[PET-OMat-S (machine-learned potential)] Hg₂La (P6/mmm, #191), biaxially strained by -3% in the (0001) plane (remark: without LO-TO splitting): highest-frequency Γ mode without LO–TO splitting = 126 cm⁻¹
[DFT (LDA)] Nb₄Ru₅Ti (P4/mmm, #123): E_form = -0.3 eV per atom
[revPBE] HfO₅W (I4mm, #107): mean atomic volume = 20 Å³/atom
[MACE-MPA-0 (machine-learned potential)] fcc Sn: energy relative to the β-Sn phase = 19.05 meV atom⁻¹
[DFT (LDA)] CrMoO₆ (P4/mmm, #123): density of electronic states g(E) within roughly 0.2 eV on either side of the Fermi level = 0.460 states/eV per atom
[PET-MAD-S 1.6 (machine-learned potential)] CsF₆HfRb (P3m1, #156): E_form = -3.7 eV per atom
[SCAN] Al₂PbTe₄ (I422, #97) (remark: without LO-TO splitting): highest-frequency Γ mode without LO–TO splitting = 348 cm⁻¹
[DFT-PBEsol] CdZnW2O8 (P2): E_form = -1.9 eV per atom
[rev-vdW-DF2] ScGe2InTe5 (P3m1), at 2 GPa: mean atomic volume = 28 Å³/atom
[rSCAN] Ge₂Si₂Sr (P-3m1, #164): density of electronic states g(E) within roughly 0.2 eV on either side of the Fermi level = 0.217 states/eV per atom
[DFT-PBE] Co₂NiPt (P3m1, #156), uniaxial strain ∥ [1-100]: -0.8%: computed VBM–CBM gap = 0.0 eV
[DFT-PBE] RbMg2AsSe (I-4m2) (remark: doubtful): hole effective mass (harmonic mean over directions) = 0.945 mₑ
[PBE+D3(BJ)] GeO₆Se₂ (P2₁/c, #14) (remark: doubtful: it includes the strain energy of another functional's geometry): E_form = -1.1 eV per atom
[DFT-PBE] AlAs₃BGa (P3m1, #156), biaxially strained by +0.8% in the (0001) plane: strain energy E_s = 1.287 meV atom⁻¹, mean in-plane stress (negative in compression) = 1.250 GPa
[DFT-r2SCAN] ordered Hf₀.₅Zr₀.₂₅Ti₀.₂₅O₂ (Cm, #8), biaxially strained by -3% in the (010) plane: longest Ti–neighbour distance in the first coordination sphere = 2.043 Å, out-of-plane strain normal to (010) = 2.147 %
[DFT-PBEsol] Ba₂MoNiSe₆ (Fm-3m, #225), P = 1.5 GPa: density of electronic states g(E) within roughly 0.2 eV on either side of the Fermi level = 0.820 states/eV per atom
[DFT-PBEsol] NiSi₈Ti₇ (Cm, #8): E_form = -0.7 eV per atom
[DFT-PBEsol] stannite-type Cu₂HgSiTe₄, (001) biaxial strain, ε_∥ = -3.6%, ε_⊥ = 0: strain energy E_s = 30.51 meV atom⁻¹, mean in-plane stress (negative in compression) = -5.329 GPa
[GLLB-SC] ordered Hf₀.₇₅Zr₀.₂₅O₂ (Amm2, #38), +1.12% shear, axes [010] and [100]: computed VBM–CBM gap = 7.6 eV
[DFT-PBEsol] O₄Rb₂W (C2/m, #12), biaxially strained by +2.25% in the (001) plane: lattice constant a = 13.05 Å, cell parameter along the b axis = 6.390 Å, lattice constant c = 7.810 Å, mass density = 4.789 g cm⁻³, average nearest-neighbor distance ⟨d_NN⟩ = 2.073 Å, shortest O–neighbor distance in the first coordination shell = 1.785 Å; vs expt.: O4Rb2W (C2/m): a = 12.834, b = 6.283, c = 7.851 Å (290 K, neutron powder diffraction, on the paper's own axes)
[DFT (LDA)] B₂CoFe (P2₁/m, #11), uniaxial strain ∥ [100]: +1%: density of electronic states g(E) within roughly 0.2 eV on either side of the Fermi level = 0.644 states/eV per atom, degree of spin polarisation around E_F = -68.62 %, largest local magnetic moment (spin contribution) = 1.195 μB
[r2SCAN+D3(BJ)-ATM] Ge₂N₃Na (Cmc2₁, #36), uniaxial strain ∥ [010]: -1.5%: computed minimum direct energy gap = 3.351 eV
[DFT-PBE] beta-tin-type InSb (I-4m2), -0.8% biaxial strain in the (001) plane: density of electronic states g(E) within roughly 0.2 eV on either side of the Fermi level = 0.400 states/eV per atom, Fermi-surface average of v_F = 12.02 10⁵ m/s
[DFT (LDA)] spinel Al₂CdO₄: computed minimum direct energy gap = 2.619 eV
[DFT-PBEsol] ordered Ba₀.₅Sr₀.₅ZrO₃ (Cmmm, #65): E − E(Fm-3m) = -9.46 meV atom⁻¹
[MACE-MPA-0+D3(BJ) (machine-learned potential)] ordered Ge₀.₅Si₀.₅O₂ (P2₁, #4), uniaxial strain ∥ [100]: +1.5%: strain energy E_s = 0.481 meV atom⁻¹, uniaxial stress (tension positive) = 0.665 GPa
[MACE-MPA-0 (machine-learned potential)] GeHgSTe (P4/mmm, #123): mean atomic volume = 25 Å³/atom
[DFT (LDA)] Ga₅InTe₆, free-standing 2D crystal, in-plane strain: -2.4%, biaxial: hole effective mass (harmonic mean over directions) = 0.363 mₑ
[AM05] rock-salt CTi, P = 5 GPa: mean atomic volume = 10 Å³/atom; vs expt.: CTi (Fm-3m) at ambient pressure: volume 10.13 Å³/atom (diffraction)
[DFT-r2SCAN] RuCuAl2 (Cmme), -1.2% uniaxial strain along [100]: mean atomic volume = 13 Å³/atom
[DFT-r2SCAN] tetragonal CsO₂, biaxially strained by -3.6% in the (001) plane: min. optical phonon freq. at Γ (imag. as negative) = 156.1 cm⁻¹
[DFT-PBEsol] ordered Hf₀.₂₅Ti₀.₇₅O₂ (C2/m, #12), biaxially strained by +2% in the (100) plane: mean atomic volume = 11 Å³/atom